Simulation summary

As measured, unstrained GaAs (F-43m) has a highest zone-centre phonon of 268.2 cm⁻¹ (far-infrared ellipsometry). zinc-blende GaAs [F-43m] (+3.6% uniaxial strain along [111], other dimensions held) was studied in DFT-LDA (remark: without LO-TO splitting), where its highest-frequency Γ mode without LO–TO splitting equals 264 cm^-1.
NaNbS2 [P6_3/mmc] was studied in PET-OMAD-S (machine-learned potential) (remark: without LO-TO splitting), where its highest-frequency Γ mode without LO–TO splitting equals 398 cm^-1.
SrCa3S4 [P4/mmm] ([110] axis strained uniaxially by +1.5%) was studied in r²SCAN+D3(BJ) (remark: without LO-TO splitting), where its highest-frequency Γ mode without LO–TO splitting equals 298 cm^-1.
Within GGA-PBEsol, Mg3HgTe4 [P-43m] ([001] axis strained uniaxially by -1.5%) (remark: without LO-TO splitting) is found to have a highest-frequency Γ mode without LO–TO splitting of 266 cm^-1.
Measurements on InGaP2 (alloy, F-43m) at ambient pressure find a highest zone-centre phonon of 372 cm⁻¹ (infrared transmission). InGaP2 [Cmmm] (at a pressure of 1.5 GPa) was studied in r²SCAN+D3(BJ) (remark: without LO-TO splitting), where its highest-frequency Γ mode without LO–TO splitting equals 396 cm^-1.
diiron silicide [P-3m1] (+1% biaxial strain parallel to (0001)) was studied in SevenNet-l3i5 (machine-learned potential) (remark: without LO-TO splitting), where its highest-frequency Γ mode without LO–TO splitting equals 341 cm^-1.
AgAl4 [R-3m] ([11-20] axis strained uniaxially by +2%) was studied in HSE (remark: without LO-TO splitting), where its highest-frequency Γ mode without LO–TO splitting equals 329 cm^-1.
CaH2CdO2Cl2 [P3m1] was studied in MACE-MPA-0+D3(BJ) (machine-learned potential) (remark: without LO-TO splitting), where its highest-frequency Γ mode without LO–TO splitting equals 3629 cm^-1.
Within PET-OMat-S (machine-learned potential), PtNi2 [Cmcm] (remark: without LO-TO splitting) is found to have a highest-frequency Γ mode without LO–TO splitting of 243 cm^-1.
Within SevenNet-0+D3(BJ) (machine-learned potential), Cs2LiBiCl6 [Fm-3m] (remark: without LO-TO splitting) is found to have a highest-frequency Γ mode without LO–TO splitting of 267 cm^-1.
SrAl2O4 [C2] (-0.75% biaxial strain in the (010) plane) was studied in r²SCAN (remark: without LO-TO splitting), where its highest-frequency Γ mode without LO–TO splitting equals 928 cm^-1.
NbIr3 [P63/mmc] was studied in PET-OMat-S (machine-learned potential) (remark: without LO-TO splitting), where its highest-frequency Γ mode without LO–TO splitting equals 206 cm^-1.
Within GGA-PBEsol, YInS2 [R-3m] (remark: without LO-TO splitting) is found to have a highest-frequency Γ mode without LO–TO splitting of 261 cm^-1.
In the lab, S (orthorhombic (rhombic), Fddd) at ambient pressure shows a highest zone-centre phonon of 477 cm⁻¹ (100 K, Raman-active Ag internal mode, Raman scattering). Within HSE06+D3, sulfur [Cmcm] (at a pressure of 4 GPa) (remark: without LO-TO splitting) is found to have a highest-frequency Γ mode without LO–TO splitting of 783 cm^-1.
Within GGA-PBEsol, Sc2InAlN4 [C2/m] (remark: without LO-TO splitting) is found to have a highest-frequency Γ mode without LO–TO splitting of 650 cm^-1.
Within DFT-LDA, NbTa3 [P4/mmm] (remark: without LO-TO splitting) is found to have a highest-frequency Γ mode without LO–TO splitting of 197 cm^-1.